First-principles data

When Na2SnBrI3 in I4mm, No. 107 is calculated with DFT (PBEsol), the volume per atom is 42.2 Å3/atom.

When NiAuAgSn2 in P3m1, No. 156 is calculated with optB88-vdW, the volume per atom is 20.0 Å3/atom.

We ran PET-OMat-S (machine-learned potential) on FePt4Zn in P4/mmm (-3% biaxial strain in the (001) plane) and found that its volume per atom is 14.3 Å3/atom.

When LiYbCu2P2 in P-3m1 is calculated with hybrid DFT (HSE06), the volume per atom is 15.2 Å3/atom.

When CaMgPb2P4 in I-42m, No. 121 is calculated with DFT (PBEsol), the volume per atom is 28.2 Å3/atom.

We ran r²SCAN+D3(BJ) on CuAgN2C2O2 in P-1, No. 2 (ordered P-1 structure with 100% unlike-atom pairs) and found that its volume per atom is 13.6 Å3/atom.

When Cd4SSeTe2 in P-4m2, No. 115 is calculated with Stillinger-Weber (force field), the volume per atom is 29.9 Å3/atom.

When MgInAlSe4 in I-4, No. 82 is calculated with DFT (r2SCAN), the volume per atom is 27.4 Å3/atom.

We ran optB88-vdW on Nb2CSe2 in R-3m (started as C2/m) and found that its volume per atom is 17.8 Å3/atom.

We ran PET-OMat-S (machine-learned potential) on IrB2 in Pmmn and found that its volume per atom is 9.5 Å3/atom.

We ran PET-OMAD-S (machine-learned potential) on Tl3AsSe3 in R3m, No. 160 (uniaxial strain ε = +2.25% along [1-100]) and found that its volume per atom is 28.0 Å3/atom. In experiments on unstrained Tl3AsSe3 (R3m), the volume is 28.50 Å³/atom (diffraction).

We ran DFT (PBEsol) on HgGeSe in Pmn2_1, No. 31 and found that its volume per atom is 24.7 Å3/atom.

When Al3N2As in I-4m2, No. 119 is calculated with hybrid DFT (HSE06), the volume per atom is 13.6 Å3/atom.

When ReMoVSe5Te in Cm, No. 8 is calculated with PET-OMat-S+D3(BJ) (machine-learned potential), the volume per atom is 20.3 Å3/atom.

When InTi3Bi5 in P6/mmm, No. 191 is calculated with DFT (r2SCAN), the volume per atom is 28.7 Å3/atom.

When Pt5AgP in P4/mmm, No. 123 is calculated with DFT (LDA), the volume per atom is 15.0 Å3/atom.

When HfTiPd4 in Pmma, No. 51 is calculated with DFT (r2SCAN) (remark: doubtful: it relaxed to a cell whose proportions differ from the given one's by over 8%), the volume per atom is 16.0 Å3/atom.

When TaV3B4 in P-1 is calculated with SevenNet-l3i5 (machine-learned potential), the volume per atom is 9.7 Å3/atom.

When Y2Co6Al3B in P-6m2, No. 187 (uniaxial strain ε = -3% along [0001]) is calculated with DFT (PBEsol), the volume per atom is 13.3 Å3/atom.

When NaCaIrH6 in P4/nmm, No. 129 is calculated with DFT (r2SCAN), the volume per atom is 10.6 Å3/atom.

We ran PET-OMat-S (machine-learned potential) on L12 VPt3 (3 GPa) and found that its volume per atom is 14.8 Å3/atom. Experiment gives VPt3 (Pm-3m) at ambient pressure a volume of 14.49 Å³/atom (diffraction).

When Zr3GeN in Cmcm, No. 63 is calculated with DFT (r2SCAN), the volume per atom is 16.9 Å3/atom.

We ran rVV10 on PbSnS2 in Amm2, No. 38 and found that its volume per atom is 26.1 Å3/atom.

When WCo2Zn in P4/mmm, No. 123 (under biaxial strain of -0.8% in the (001) plane) is calculated with SevenNet-l3i5 (machine-learned potential) (remark: doubtful: it relaxed to a cell whose proportions differ from the given one's by over 8%), the volume per atom is 12.5 Å3/atom.